Simulation summary

TaRuP [F-43m] by SCAN+rVV10 → formation energy per atom -0.6 eV per atom
RbMgAgTe2 [I-4m2], uniaxial strain ∥ [001]: +1%, transverse dimensions constant by r2SCAN (remark: without LO-TO splitting) → highest-frequency Γ mode without LO–TO splitting 250 1/cm
ferroelectric lithium niobate [R3c], (0001)-plane biaxial strain: +0.5% by r2SCAN → E(ε) − E(0) 0.375 meV atom⁻¹, average in-plane stress (σxx + σyy)/2 (tensile > 0) 1.127 GPa
Zn2InNO2 [Cmc21] by PBE0 → computed smallest valence-to-conduction band gap at the same k-point 2.363 eV
CoCuAl [I4mm], -2.4% uniaxial strain along [110] by PBEsol → electronic DOS in a window of about ±0.2 eV centered on the Fermi energy 0.543 states/eV per atom, avg. Fermi velocity vF 3.537 10⁵ m/s, directionally averaged bare plasma frequency 4.496 eV, ρ0λ averaged over transport directions 11.31 10⁻¹⁶ Ω m², E(ε) − E(0) 4.169 meV atom⁻¹, uniaxial stress σ (positive in tension) -4.702 GPa
LaBiInS4Cl [Cm] by WC → me* 0.49 m_e
ScPt2In [Cmcm] by PBEsol → compression modulus 158 GPa
ScGa4AlSb6 [P3m1] by r2SCAN → formation energy per atom -0.3 eV per atom
InGa3PSb3 [P3m1] by PBEsol → G_Hill 26.81 GPa, modulus of elasticity (Hill average) 68.62 GPa, stiffness matrix element C11 86.39 GPa, stiffness matrix element C12 36.79 GPa, stiffness matrix element C13 26.31 GPa, stiffness matrix element C33 117.0 GPa
NaAcPb2Se4 [I4/mmm] by r2SCAN+SOC → volume per atom 30 Å³ per atom
MoRuNi2 [Pmm2] by r2SCAN → volume per atom 12 Å³ per atom
W3TiSi8 [P4/mmm] by PBEsol → ab-plane electron-phonon resistivity at 300 K 13.77 uOhm cm, c-axis electron-phonon resistivity at 300 K 110.6 uOhm cm, dimensionless electron–phonon coupling λel-ph 0.215, electronic mean free path at T = 300 K 16.57 nm
silica [P21/c] by r2SCAN+D3(BJ)-ATM → computed smallest valence-to-conduction band gap at the same k-point 6.437 eV [experiment: SiO2 (P42/mnm): optical gap = 8.75 eV (single crystal, 290 K, optical absorption threshold)]
Cd2Zn2Se3Te [R3m] by Stillinger-Weber (force field) → G_Hill 30.95 GPa, modulus of elasticity (Hill average) 79.54 GPa, stiffness matrix element C11 105.8 GPa, stiffness matrix element C12 41.96 GPa, stiffness matrix element C13 37.50 GPa, stiffness matrix element C33 109.8 GPa
GaAl2B2Sb5 [R3m], uniaxial strain ∥ [0001]: -1.5%, transverse dimensions constant by PBEsol (remark: without LO-TO splitting) → highest-frequency Γ mode without LO–TO splitting 579 1/cm
Cu4Hg2SiGeS8 [Pm], -1% strain applied along the [100] axis by WC → computed energy band gap 0.5 eV
Cd3Hg2Zn3S8 [P3m1] by PET-MAD-S 1.6+D3(BJ) (machine-learned potential) → formation energy per atom -0.8 eV per atom
Hg4BeSe2Te3 [Imm2] by PBEsol → formation energy per atom -0.2 eV per atom
LiAgAl2TeSe3 [Cm] by BEEF-vdW → volume per atom 26 Å³ per atom
Cs3KSe2 [P-4m2] by PET-OMAD-S (machine-learned potential) → volume per atom 45 Å³ per atom
NbPtGa [F-43m], -1% strain applied along the [001] axis by r2SCAN → D_calc 10.88 g/cm³, average distance from each atom to its closest neighbor 2.607 angstrom, minimum distance from Ga to its nearest neighbors 2.607 angstrom, maximum distance from Ga to its first-shell neighbors 2.607 angstrom, mean transverse strain ε_trans 0.373 %
CsAgPtF6 [P312] by PBEsol → static k value 6
TiSiC2 [P3m1], uniaxial strain ∥ [0001]: -3%, transverse dimensions constant by PBEsol → E(ε) − E(0) 6.184 meV atom⁻¹, uniaxial stress σ (positive in tension) -5.346 GPa
Sn2PtSe6 [P-31m] by r2SCAN+rVV10 → lattice parameter a 6.539 angstrom, unit cell dimension c 6.121 angstrom, D_calc 6.640 g/cm³, average distance from each atom to its closest neighbor 2.559 angstrom, minimum distance from Pt to its nearest neighbors 2.517 angstrom, maximum distance from Pt to its first-shell neighbors 2.517 angstrom